Calculated properties

Calculations on Y4GaN5 (R-3m) with DFT (r2SCAN) yield a cell volume per atom of 15 A^3/atom.
Calculations on trigonal Fe₃Ru₃Ag (P3m1) with DFT (r2SCAN) yield a cell volume per atom of 14 A^3/atom.
With r2SCAN+rVV10, we obtain for monoclinic InCr₂BS₆ (P2₁/m) a cell volume per atom of 19 A^3/atom.
Calculations on Sc2GeTe (R-3m) with DFT (r2SCAN) yield a cell volume per atom of 23 A^3/atom.
Calculations on alpha-nickel molybdate with r2SCAN+U yield a cell volume per atom of 12 A^3/atom.
Calculations on tetragonal TiCr₂Ir₃ (P4₂/mcm) with DFT (r2SCAN) yield a cell volume per atom of 14 A^3/atom.
With r2SCAN+U+rVV10, we obtain for monoclinic CoSnNbO₆ (P2) a cell volume per atom of 11 A^3/atom.
With r2SCAN+rVV10, we obtain for orthorhombic TiRu₂O₇ (Pnna) a cell volume per atom of 10 A^3/atom.
With r2SCAN+D4, we obtain for monoclinic Nb₂VTeSe₈ (P2₁/m) a cell volume per atom of 22 A^3/atom.
With r2SCAN+rVV10, we obtain for monoclinic ordered LiIn₀.₅Al₀.₅Te₂ (Pc) a cell volume per atom of 31 A^3/atom.
Calculations on rhombohedral Co₃AlO₆ (R3) with DFT (r2SCAN) yield a cell volume per atom of 8 A^3/atom.
With DFT (r2SCAN), we obtain for triclinic TaMoO₄ (P-1) a cell volume per atom of 11 A^3/atom.
With r2SCAN+rVV10, we obtain for monoclinic Ca₃RhBi₃ (C2/m) a cell volume per atom of 30 A^3/atom.
Calculations on orthorhombic Ba₂TcO₃ (Immm) with DFT (r2SCAN) yield a cell volume per atom of 18 A^3/atom.
Calculations on YNiTiS5 (Pnnm) with r2SCAN+rVV10 yield a cell volume per atom of 19 A^3/atom.
With DFT (PBEsol), we obtain for fluorite-type PtGa₂ a cell volume per atom of 17 A^3/atom. Experiment gives PtGa2 (Fm-3m) a volume of 17.21 Å³/atom (diffraction).
With DFT (r2SCAN), we obtain for CaIn2TiO6 (P42/mnm) a cell volume per atom of 13 A^3/atom.
Calculations on FeNiSi (F-43m) with DFT (r2SCAN) yield a cell volume per atom of 13 A^3/atom.
Calculations on monoclinic Y₄MnN₅ (C2/m) with DFT (r2SCAN) yield a cell volume per atom of 13 A^3/atom.
With r2SCAN+rVV10, we obtain for monoclinic Ni₃Ga₂Sb₄ (P2₁/m) a cell volume per atom of 19 A^3/atom.
With DFT (r2SCAN), we obtain for monoclinic LaAu₂InO₄ (P2/c) a cell volume per atom of 16 A^3/atom.
With r2SCAN+rVV10, we obtain for monoclinic NaSb (P2₁/c) a cell volume per atom of 29 A^3/atom. When it is measured, the volume is 29.80 Å³/atom (diffraction).
Calculations on beta-NaFeO2-type lithium gallium sulfide with r2SCANh yield a cell volume per atom of 20 A^3/atom. Experiment gives LiGaS2 (Pna21) a volume of 19.90 Å³/atom (diffraction).
Calculations on monoclinic Cu₂VO₅ (C2/m) with DFT (r2SCAN) yield a cell volume per atom of 12 A^3/atom.